First-principles data

| Compound | Symmetry | Case | experimental value | Theory | Remark | Theoretical bandgap energy [eV] |
|---|---|---|---|---|---|---|
| hexagonal SrHOCl(11-20) slab | P6_3mc | 8.2 Å thick layer | - | HSE06 | - | 5.72 |
| ZrIn2 | - | (001) thin film, t ≈ 14 Å, outermost In atoms replaced with Zn | - | r2SCAN | - | 0.00 |
| monoclinic Ba6RuPtPd8Au8 | P2 | - | - | r²SCAN+rVV10 | - | 0.00 |
| orthorhombic RbNa2SbO4 | I222 | - | - | HSE06 | - | 4.45 |
| Ni2AgSi | - | (110) thin film, film thickness ~8 Å, plane indexed on the ordered lattice, Zn replacing the outermost Ag atoms | - | HSE06 | - | 0.00 |
| Ta5Sn | - | (010) thin film, ~14 Å slab cut parallel to {110} of the cubic parent structure, with Nb occupying the outermost Ta sites | - | HSE06 | - | 0.00 |
| cubic IrPdCuGa(110) slab | F-43m | 4.2 Å thick layer | - | r²SCAN+SOC | - | 0.00 |
| Heusler Rh2CuSn(110) slab | - | 8.7 Å thick layer | - | HSE06 | - | 0.00 |
| monoclinic ScAlGe(100) slab | C2/m | 8.2 Å thick layer | - | HSE06 | - | 0.00 |
| Ti2Rh6B | Fm-3m | (111) surface, 9.0 Å film | - | HSE06 | - | 0.00 |
| SnGe4S2Se3 | R3m | (11-20) surface, 5.9 Å film | - | HISS | doubtful: the cells may differ in a second way, such as a distortion that only some of them made, so their differences needn't come from the stated change | 0.91 |
| Zr2N2S | P-3m1 | - | Zr2N2S (P63/mmc): optical gap = 2.9 eV (film, nanostructure, 99 nm, ellipsometry) | HSE03 | - | 1.23 |